{"compound": "YLuO3", "space_group": "P63/mmc", "method": "PBE", "calculated band-gap energy [eV]": 3.17}
{"compound": "TiRuO4", "space_group": "Cmmm", "method": "PBE", "longest O bond length in the first coordination shell [Å]": 2.009}
{"compound": "bismuth sulfide", "system": "nanosheet, +2% in-plane biaxial strain", "method": "PBEsol", "frequency of the lowest Γ-point optical mode (negative values denote imaginary frequencies) [cm^-1]": 31.94}
{"compound": "CdIn2SnO6", "space_group": "P-6m2", "method": "MACE-MPA-0 (machine-learned potential)", "remark": "without LO-TO splitting", "highest optical phonon frequency at Γ [cm^-1]": 600}
{"compound": "cesium lead iodide", "space_group": "Pm-3m", "system": "in the RbPbI3 lattice", "method": "HSE06@PBE", "calculated direct band gap [eV]": 1.547}
{"compound": "bismuth triiodide", "system": "nanosheet", "method": "LDA", "electron band mass [m_0]": 0.30}
{"compound": "SrAg4CaO4", "space_group": "C2", "method": "MACE-MPA-0 (machine-learned potential)", "frequency of the lowest Γ-point optical mode (negative values denote imaginary frequencies) [cm^-1]": 40.65}
{"compound": "CoTiNiAl", "space_group": "Pmmm", "method": "PET-OMat-S (machine-learned potential)", "formation enthalpy [eV per atom]": -0.51}
{"compound": "W7Mo", "space_group": "C2/m", "system": "biaxial ε∥ = +2.4%, (001) plane", "method": "PBEsol", "density of states within about 0.2 eV of the Fermi energy [states/eV per atom]": 0.498, "elastic strain energy [meV/atom]": 30.12, "mean in-plane normal stress in the tension-positive convention [GPa]": 12.22}
{"compound": "SiNbN2", "space_group": "I4_1/amd", "method": "PBE", "mass density [g/cm3]": 6.207, "average nearest-neighbor distance [Å]": 1.967, "lattice parameter a [Å]": 4.367, "c [Å]": 8.364, "mean distance d_avg of the 6 nearest atoms from the Si site [Å]": 2.092}
{"compound": "magnesium tin nitride", "space_group": "R3m", "method": "PET-MAD-S 1.6 (machine-learned potential)", "remark": "without LO-TO splitting", "highest optical phonon frequency at Γ [cm^-1]": 697}
{"compound": "Ga2BiBr", "space_group": "P-6m2", "method": "rev-vdW-DF2", "density of states within about 0.2 eV of the Fermi energy [states/eV per atom]": 0.259}
{"compound": "PrCu3C2", "space_group": "P6/mmm", "method": "PET-OMat-S (machine-learned potential)", "formation enthalpy [eV per atom]": 0.63}
{"compound": "aluminum arsenide", "system": "biaxial ε∥ = -3%, (001) plane", "method": "PBEsol", "static dielectric constant": 11.4, "lab value": "unstrained AlAs (F-43m): static permittivity 10.06 (300 K)"}
{"compound": "rock-salt hafnium nitride", "method": "PBEsol", "Voigt-Reuss-Hill Poisson ratio ν_VRH": 0.257, "speed of sound (longitudinal, polycrystalline) [km/s]": 6.073, "vt (polycrystal) [km/s]": 3.473, "elastic Debye temperature θD [K]": 511.7, "lab value": "Poisson's ratio 0.25 (cubic), Debye temperature 291 K (NaCl type, 298 K, diffraction, X-ray Debye-Waller factors)"}
{"compound": "HfPtS4", "space_group": "P2/m", "method": "optB86b-vdW", "calculated direct band gap [eV]": 0.894}
{"compound": "PbSnTe2", "space_group": "Pmma", "system": "biaxial ε∥ = -0.5%, (001) plane", "method": "LAK", "remark": "doubtful", "density of states within about 0.2 eV of the Fermi energy [states/eV per atom]": 0.066}
{"compound": "GeSi2O6", "space_group": "C2", "system": "+0.5% strain applied along the [010] axis", "method": "rigid-ion Morse (force field)", "mean atomic volume [Å3/atom]": 13.8}
{"compound": "SRO", "space_group": "Imma", "system": "under 5 GPa pressure", "method": "LDA", "remark": "doubtful: it includes the strain energy of another functional's geometry", "relative enthalpy ΔH vs. the Cmcm polymorph [meV/atom]": -18.25}
{"compound": "CsK4", "space_group": "C2/m", "method": "PET-OMAD-S (machine-learned potential)", "remark": "without LO-TO splitting", "highest optical phonon frequency at Γ [cm^-1]": 92}
{"compound": "PbHgSe2", "system": "sheet, -0.75% biaxial strain in its plane", "method": "GLLB-SC", "electron band mass [m_0]": 0.09}
{"compound": "CuAl", "space_group": "P-6m2", "system": "-2.25% strain applied along the [0001] axis", "method": "PBE", "mean ε_trans [%]": 0.667}
{"compound": "PdAu2In3", "space_group": "R3m", "system": "+1.5% biaxial strain in the (0001) plane", "method": "PBE", "mean atomic volume [Å3/atom]": 23.3}
{"compound": "CdZnSSe", "space_group": "P3m1", "system": "biaxial ε∥ = -1%, (0001) plane", "method": "LDA", "calculated band-gap energy [eV]": 0.79, "lab value": "Cd0.5Zn0.5S0.5Se0.5 (wurtzite, P63mc): band gap 2.43 eV (film, 300 K, optical transmission)"}
{"compound": "Al3PSb2", "space_group": "Imm2", "system": "on the lattice of Ga3PSb2", "method": "r²SCAN+D3(BJ)", "elastic Debye temperature θD [K]": 353.9}
{"compound": "GaAlSb2", "space_group": "P-4m2", "system": "biaxial ε∥ = -2%, (001) plane", "method": "PET-OMAD-S (machine-learned potential)", "mean atomic volume [Å3/atom]": 28.2}
{"compound": "RuS2", "space_group": "P-3m1", "method": "PBE+D3(BJ)", "total magnetic moment per atom [μB/atom]": 0.15}
{"compound": "HfSnSe4", "space_group": "R-3m", "method": "PBEsol", "mean atomic volume [Å3/atom]": 23.9}
{"compound": "AuAlTe2", "space_group": "P3m1", "method": "PBE", "density of states within about 0.2 eV of the Fermi energy [states/eV per atom]": 0.264, "avg. Fermi velocity vF [10⁵ m/s]": 3.152}
{"compound": "manganese ditelluride", "space_group": "Pa-3", "method": "HSE06", "maximum local spin moment [μB]": 1.228, "lab value": "ordered moment 4.28 μB (for Mn, at 4 K)"}
{"compound": "W2Nb2Se7Te", "space_group": "Pm", "system": "biaxial ε∥ = -3%, (001) plane", "method": "r²SCAN+D3(BJ)", "remark": "doubtful: the cell's symmetry or starting geometry may have kept it from a lower structure", "distance from tungsten to the closest atom in its first coordination shell [Å]": 2.516, "longest W bond length in the first coordination shell [Å]": 2.713}
{"compound": "AlB2-type erbium disilicide", "system": "biaxial ε∥ = -2%, (0001) plane", "method": "PBEsol", "mean atomic volume [Å3/atom]": 17.5}